First-principles data

InB₃N₃Sb (Pmm2) by r²SCAN+D3(BJ) → DOS near E_F (about ±0.2 eV) 0.158 states/eV per atom
Os₃Si (Fm-3m) by MS2 → DOS near E_F (about ±0.2 eV) 1.270 states/eV per atom, mean Fermi velocity ⟨v_F⟩ 2.875 10⁵ m/s
NbTa₂PC₂ (Pm), lattice fixed to that of Ta₂NbPN₂ by DFT-PBEsol → DOS near E_F (about ±0.2 eV) 0.581 states/eV per atom
wurtzite MnN, (0001) biaxial strain, ε_∥ = +2%, ε_⊥ = 0 by DFT (r2SCAN) → DOS near E_F (about ±0.2 eV) 0.589 states/eV per atom, mean Fermi velocity ⟨v_F⟩ 3.916 10⁵ m/s, spin polarization around the Fermi energy 8.98 %, highest spin magnetic moment among all atomic sites 2.393 μB; vs experiment: unstrained MnN (theta-MnN, tetragonally distorted NaCl type, I4/mmm): ordered moment 3.3 μB (for Mn, 300 K, neutron powder diffraction)
Pt₃CoGeSi₃ (Pm), +0.75% uniaxial deformation along [100] by DFT-PBE → DOS near E_F (about ±0.2 eV) 0.303 states/eV per atom, strain energy 0.487 meV atom⁻¹, uniaxial stress (tension positive) 1.276 GPa
PbSi₄ (Cm), lattice fixed to that of SnSi₄ by DFT (r2SCAN) → DOS near E_F (about ±0.2 eV) 0.108 states/eV per atom
ordered HgS₀.₂Te₀.₈ (Cm), lattice fixed to that of Cd₅STe₄ by DFT-PBEsol (remark: doubtful) → DOS near E_F (about ±0.2 eV) 0.059 states/eV per atom
PtWS₄ (P2/m) by rVV10 → DOS near E_F (about ±0.2 eV) 0.481 states/eV per atom